{"compound": "ThCr2Si2-type Ru2BaAs2", "space_group": "I4/mmm, #139", "system": "(101) surface plane, 11.8 Å film", "observed": "bulk Ru2BaAs2 (I4/mmm): band gap 0 eV (a metal, no gap)", "method": "LDA", "calculated Eg [eV]": 0.00}
{"compound": "Ge3Si3C2", "space_group": "P3m1, #156", "system": "neutral Si_C (next to 3 Ge and 1 Si), 32-atom cell, from the pure elements", "method": "PBEsol", "E_form [eV]": -0.14}
{"compound": "SnGeSi18", "space_group": "Cm", "method": "SCAN", "remark": "doubtful", "effective mass of electrons [mₑ]": 0.27}
{"compound": "AlGa2P2Sb", "space_group": "P3m1, #156", "system": "(11-20) surface plane, 4.1 Å film", "method": "PBEsol", "remark": "doubtful: it includes the strain energy of another functional's geometry", "specific surface energy [J/m²]": 0.56}
{"compound": "Si2CGe", "space_group": "P63mc", "system": "(10-10) surface, 14.7 Å film", "method": "PBEsol", "calculated Eg [eV]": 0.00}
{"compound": "titanium molybdenum ruthenium nitride TiMo2RuN2", "space_group": "Imm2, #44", "method": "PET-MAD-S 1.6 (machine-learned potential)", "remark": "without LO-TO splitting", "highest phonon wavenumber at q = 0 (without LO–TO splitting) [cm^-1]": 513}
{"compound": "Hf3Si3N8", "space_group": "R3, #146", "method": "PBE", "remark": "doubtful: it includes the strain energy of another functional's geometry", "E_f [eV atom⁻¹]": -1.14}
{"compound": "Ge3Si2C", "space_group": "P3m1, #156", "system": "neutral Si_C, 24-atom cell", "method": "LDA", "density of electronic states g(E) within roughly 0.4 eV on either side of the Fermi level [states/eV per atom]": 0.120}
{"compound": "C3GeSi6", "space_group": "Cm, #8", "system": "Al_C (site 1 of 3), 1 in 9", "method": "PBE", "remark": "doubtful: it includes the strain energy of another functional's geometry", "substitutional energy [eV]": 0.88}
{"compound": "CaH2O2", "system": "neutral V_O in a sheet, 35-atom cell", "method": "r2SCAN", "remark": "doubtful", "electron affinity [eV]": 0.99}
{"compound": "rubidium silver hafnium telluride RbAgHfTe3", "space_group": "P2_1/m, #11", "system": "(010) surface plane, 4.2 Å film", "method": "LDA", "electron affinity [eV]": 3.98}
{"compound": "Si2N2O (disilicon dinitride oxide)", "space_group": "Cmc2_1, #36", "system": "(110) surface plane, 14.2 Å film", "method": "HSE06@PBE", "electron affinity [eV]": 2.52}
{"compound": "SnSiO4", "space_group": "Pmmm, #47", "method": "MACE-MPA-0 (machine-learned potential)", "E_f [eV atom⁻¹]": -2.07}
{"compound": "W3MoSi8", "space_group": "Cmmm", "system": "As substituting for Si (next to 1 Mo, 5 Si and 4 W), 1 in 24", "method": "PBE", "density of electronic states g(E) within roughly 0.4 eV on either side of the Fermi level [states/eV per atom]": 0.161}
{"compound": "normal spinel zinc orthostannate", "method": "PBEsol", "average volume per atom [Å^3/atom]": 11.6}
{"compound": "AlB2-type molybdenum diboride", "observed": "band gap 0 eV (hexagonal, metallic, no gap)", "method": "LDA", "calculated Eg [eV]": 0.00}